PBEsol gives rhombohedral Lu6MoO12 a volume per atom of 12.6 A^3/atom.
HSE06 gives B7N3P3As (Imm2) (at 8 GPa) a volume per atom of 8.9 A^3/atom.
PET-OMat-S (machine-learned potential) gives Fe3Mn (P6_3/mmc) a volume per atom of 10.2 A^3/atom.
rVV10 gives C6H9N3S2 (P21) (+3% biaxial strain in the (001) plane) a volume per atom of 12.2 A^3/atom.
PET-MAD-S 1.6 (machine-learned potential) gives Ni2ScSi3 (I4/mmm) (under uniaxial strain of +2% in the [100] direction) a volume per atom of 14.2 A^3/atom.
MACE-MPA-0 (machine-learned potential) gives Nb4Cu (Fmmm) a volume per atom of 17.2 A^3/atom.
MACE-MPA-0 (machine-learned potential) gives Al3Cr (I4/mmm) (under uniaxial strain of -1% in the [001] direction) (remark: not the ground state) a volume per atom of 14.5 A^3/atom.
r2SCAN+rVV10 gives ordered Zn0.5Hg0.5Te (P2_1/m) a volume per atom of 31.3 A^3/atom.
When NaO (P-62m) is measured, the volume is 12.40 Å³/atom (diffraction). LDA gives NaO (Cmce) a volume per atom of 12.2 A^3/atom.
PET-OMat-S (machine-learned potential) gives CoGa2Hf6 (P-62m) (under 8 GPa) a volume per atom of 18.1 A^3/atom.
r2SCAN gives Mg2O4Ti (Imma) (under 16 GPa) a volume per atom of 9.8 A^3/atom.
SevenNet-0+D3(BJ) (machine-learned potential) predicts that Ba2F2MgSe2 (P-4m2) has a volume per atom of 24.6 A^3/atom.
rev-vdW-DF2 predicts that CrO3Si (Pmma) (FM configuration) has a volume per atom of 12.3 A^3/atom.
r2SCAN gives Ag3Al2Ta (P6_3/mmc) a volume per atom of 16.8 A^3/atom.
In experiments on InRbS2 (C2/c), the volume is 29.33 Å³/atom (diffraction). PBEsol gives InRbS2 (R-3m) a volume per atom of 24.8 A^3/atom.
r2SCAN gives Ni6PdPtSi4 (Pm) a volume per atom of 11.7 A^3/atom.